GeSb2Te4, sheet, +0.75% biaxial strain in its plane
functional: HSE06@PBE
remark: doubtful
ionization potential (IP): 5.2 eV

Pb$_2$ZrNbO$_6$ (lead zirconium niobium oxide) (I4mm, No. 107)
functional: MACE-MPA-0 (machine-learned potential)
bulk modulus: 105 GPa

Ge-I
functional: LDA
bulk modulus: 71 GPa
experiment: bulk modulus 77 GPa (diamond cubic)

Al4P2AsSb (Pmm2), -2% uniaxial strain along [010]
functional: SevenNet-l3i5 (machine-learned potential)
remark: without LO-TO splitting
highest-frequency Γ mode without LO–TO splitting: 385 cm-1

In$_8$Te$_4$Se$_3$S, 2D sheet, ε$_{biax}$ = +0.75% in plane
functional: PBEsol
harmonic average of the effective mass of holes over crystal directions: 0.214 m_e
E$_{strain}$: 0.762 meV/atom
average in-plane stress σ$_{2D}$ (+ tensile, − compressive): 0.456 N/m

ReMo$_3$S$_5$Te$_3$ (P3m1, No. 156)
functional: PBE
DOS near E$_F$ (about ±0.4 eV): 0.258 states/eV per atom

o-HfO$_2$ (Pca2$_1$, No. 29)
functional: PBEsol
cell volume per atom: 11 Å³ per atom
experiment: HfO2 (P21/c): volume 11.53 Å³/atom (diffraction)

Cd$_2$Sn$_3$O$_8$ (cadmium tin oxide) (C2/m, No. 12), keeping the Zn$_2$Sn$_3$O$_8$ lattice
functional: HSE06@PBE
calculated smallest direct gap: 3.091 eV